First-principles data

When AgAlO2 (R-3m) is measured, the highest zone-centre phonon is 711 cm⁻¹ (3-layer polytype, powder, Raman).
Q: What does GGA-PBEsol give for delafossite AgAlO₂ [R3̄m] (remark: without LO-TO splitting)?
A: The ω_max(Γ) is 693 cm⁻¹.

Q: What does MACE-MPA-0 (machine-learned potential) give for tetragonal HfSiV [P4/nmm]?
A: The heat of formation is -0.73 eV/atom.

Q: What does HSE give for orthorhombic Br₄KPdRb [Pmmm] (at p = 3 GPa)?
A: The a-axis length is 4.182 angstrom, the unit-cell parameter b is 7.130 angstrom, the c-axis length is 7.285 angstrom, the mass density is 4.209 g cm⁻³, the avg. NN distance rNN is 2.681 angstrom and the minimum distance from K to its nearest neighbors is 3.260 angstrom.

Task: estimate the r²SCAN+rVV10 result for hexagonal HfMoSe₂Te₂ [P6̄m2].
Answer: density of states within about 0.2 eV of the Fermi energy 0.306 states/eV per atom

Task: estimate the GGA-PBEsol result for tetragonal CaO₄Ru [I4₁/a] (+1% (001) biaxial strain, out-of-plane dimension fixed).
Answer: lowest zone-center optical phonon frequency (negative if imaginary) 62.82 cm⁻¹

Q: What does GGA-PBEsol give for tetragonal Al₂GeSe [I4̄2d] (+2% (001) biaxial strain) (remark: doubtful)?
A: The static dielectric constant ε0 is 14.4.

Task: estimate the PET-OMat-S (machine-learned potential) result for Li2Ni4AsP3 [Amm2].
Answer: cell volume per atom 13.6 Å³/atom

Task: estimate the r²SCAN+D3(BJ) result for orthorhombic As₂K₂Si [Ibam] (remark: doubtful: it includes the strain energy of another functional's geometry).
Answer: heat of formation -0.59 eV/atom

In the lab, unstrained CaO (Fm-3m) shows a highest zone-centre phonon of 295 cm⁻¹ (infrared dielectric response).
Task: estimate the rigid-ion Morse (force field) result for B1 CaO (+1% (110) biaxial strain) (remark: without LO-TO splitting).
Answer: ω_max(Γ) 392 cm⁻¹

Task: estimate the HSE result for rhombohedral Pb₃Se₂Te₂Zn [R3̄m].
Answer: heat of formation -0.45 eV/atom

Q: What does r²SCAN give for cubic AuNi₂Sn [Fm3̄m]?
A: The density of states within about 0.2 eV of the Fermi energy is 0.504 states/eV per atom and the average Fermi velocity is 7.054 10⁵ m/s.

Task: estimate the LDA+SOC result for trigonal MoSeTe [P3̄m1] (at the lattice parameters of ZrSeTe).
Answer: maximum local spin moment 0.000 μ_B

Task: estimate the GGA-PBEsol result for trigonal BIn₃N₃P [P3m1] (-1% (112̄0) biaxial strain).
Answer: lowest zone-center optical phonon frequency (negative if imaginary) 55.31 cm⁻¹

Q: What does GGA-PBEsol give for orthorhombic Cu₂GeO₄ [Fddd] (remark: doubtful: it relaxed to a cell whose proportions differ from the given one's by over 8%)?
A: The magnetic moment per atom is 0.00 μB/atom.

Task: estimate the PET-OMat-S (machine-learned potential) result for rhombohedral HPSr [R3m].
Answer: bulk elastic modulus 35 GPa

Q: What does HSE give for rhombohedral Al₄CoRh₂ [R3̄m]?
A: The bulk elastic modulus is 169 GPa.